{"compound": "orthorhombic BaBr2", "space_group": "Pnma", "method": "vdW-DF-cx", "volume [Å³/atom]": 33.0, "lab value": "volume 33.90 Å³/atom (diffraction)"}
{"compound": "LaIr2", "space_group": "Fd-3m", "method": "r2SCANh", "volume [Å³/atom]": 18.9, "lab value": "volume 18.92 Å³/atom (diffraction)"}
{"compound": "orthorhombic palladium diselenide", "method": "PBE0", "volume [Å³/atom]": 24.8, "lab value": "volume 21.20 Å³/atom (diffraction)"}
{"compound": "zinc blende cadmium(II) sulfide", "space_group": "F-43m", "method": "optB86b-vdW", "volume [Å³/atom]": 25.2, "lab value": "volume 24.81 Å³/atom (diffraction)"}
{"compound": "Cd4P2I3", "space_group": "Pbca", "method": "DFT-PBE", "volume [Å³/atom]": 30.3, "lab value": "volume 28.83 Å³/atom (diffraction)"}
{"compound": "C15 Pt2Tm", "method": "BEEF-vdW", "volume [Å³/atom]": 18.9, "lab value": "volume 17.97 Å³/atom (diffraction)"}
{"compound": "inyoite (CaB3O3(OH)5·4H2O)", "method": "optB88-vdW", "remark": "it relaxed far from the starting structure", "volume [Å³/atom]": 8.2}
{"compound": "rock salt hafnium(IV) carbide", "space_group": "Fm-3m", "method": "MS2", "volume [Å³/atom]": 12.3}
{"compound": "Mn3Sm2Sb4S12", "space_group": "C2/m", "method": "B3LYP", "volume [Å³/atom]": 24.2, "lab value": "volume 22.05 Å³/atom (293 K, diffraction)"}
{"compound": "3R-indium(II) selenide", "method": "DFT-HSE06", "volume [Å³/atom]": 32.3}
{"compound": "cadmium germanium diphosphide chalcopyrite", "method": "OFR2", "volume [Å³/atom]": 22.2, "lab value": "volume 22.15 Å³/atom (diffraction)"}
{"compound": "In2BP3O12", "space_group": "P63/m", "method": "DFT-r2SCAN", "volume [Å³/atom]": 12.7, "lab value": "volume 12.42 Å³/atom (293 K, diffraction)"}
{"compound": "CsCl-type thallous bromide", "space_group": "Pm-3m", "method": "vdW-DF2", "volume [Å³/atom]": 35.8, "lab value": "volume 31.52 Å³/atom (diffraction)"}
{"compound": "half-Heusler SnPtHf", "method": "OFR2", "volume [Å³/atom]": 20.9, "lab value": "volume 20.94 Å³/atom (diffraction)"}
{"compound": "lithium nickel phosphate", "space_group": "Pnma", "method": "vdW-DF3-opt2", "volume [Å³/atom]": 9.8, "lab value": "volume 9.81 Å³/atom (diffraction)"}
{"compound": "pentavanadium trisilicide", "space_group": "I4/mcm", "method": "OFR2", "volume [Å³/atom]": 12.7, "lab value": "volume 13.21 Å³/atom (diffraction)"}
{"compound": "delafossite copper(I) ferrite", "method": "vdW-DF2", "volume [Å³/atom]": 12.4, "lab value": "volume 11.41 Å³/atom (diffraction)"}
{"compound": "SrNa2GeS4", "space_group": "R3c", "method": "DFT-r2SCAN", "volume [Å³/atom]": 23.5, "lab value": "volume 23.15 Å³/atom (296 K, diffraction)"}
{"compound": "chalcopyrite cadmium germanium diarsenide", "method": "PBE0", "volume [Å³/atom]": 25.2}
{"compound": "alunite (KAl3S2O14H6)", "method": "DFT-PBE", "volume [Å³/atom]": 9.8, "lab value": "volume 9.32 Å³/atom (diffraction)"}
{"compound": "tricalcium tungstate", "space_group": "P21/c", "method": "r2SCAN+D3", "volume [Å³/atom]": 12.7, "lab value": "volume 12.91 Å³/atom (diffraction)"}
{"compound": "chalcopyrite CuInSe2", "space_group": "I-42d", "method": "rev-vdW-DF2", "volume [Å³/atom]": 25.0, "lab value": "volume 24.24 Å³/atom (diffraction)"}
{"compound": "face-centered cubic metallic rhodium", "method": "B3LYP", "volume [Å³/atom]": 14.2, "lab value": "volume 13.75 Å³/atom (diffraction)"}
{"compound": "millerite (nickel sulphide)", "space_group": "R3m", "method": "optB86b-vdW", "volume [Å³/atom]": 13.6, "lab value": "volume 13.96 Å³/atom (diffraction)"}